First-principles data

formula, symmetry, case, theory, remark, result, measured
YPtCu, Pnma, -, r²SCAN, -, bulk modulus 121 GPa, -
LiGeSbTe3, P3m1, -, r2SCAN+rVV10, -, net magnetization 0.00 Bohr magnetons per atom, -
(11-20) SeTeZn2 surface, "R3m, No. 160", -, r²SCAN, -, valence band maximum below the vacuum level 5.53 eV, -
La4Ru, I41/amd, -, r²SCAN, -, computed band-gap energy 0.00 eV, -
LaO4Y, "Cm, No. 8", -, HSE, -, computed direct band gap 5.55 eV; mass density 5.75 g cm⁻³; decomposition energy (negative if stable) 43 meV per atom, -
Co4Ga3Sn, "R-3m, No. 166", -, r²SCAN, -, rigidity modulus 74 GPa; modulus of elasticity 193 GPa, -
silica (SiO2), "C2/m, No. 12", (0 0 1) facet, r²SCAN, -, surface energy γ 0.75 J m-2, "SiO2 (amorphous): mean surface energy = 0.26 J/m² (296 K, total surface energy (enthalpy), heat of solution)"
B1 lithium bromide, -, -, HSE, -, computed band-gap energy 6.21 eV, band gap = 7.6 eV
ε1-copper germanide, -, -, r²SCAN, -, formation energy 0.01 eV per atom, -
Hg4Rh, "Im-3m, No. 229", -, PBEsol+DMFT at 600 K with a fixed double counting, -, "magnetic-ion character at the poorer band edge in DMFT, set to 0 if gapless or if a wide band determines the gap 0.00 %", -
(3 0 -1) Bi2O10Se3 surface, "C2/c, No. 15", -, r2SCAN+rVV10, -, surface energy γ 0.49 J m-2, -
Gd3AlO6, Cmc21, -, r²SCAN, the magnetic order is undecided, net magnetization 0.00 Bohr magnetons per atom, -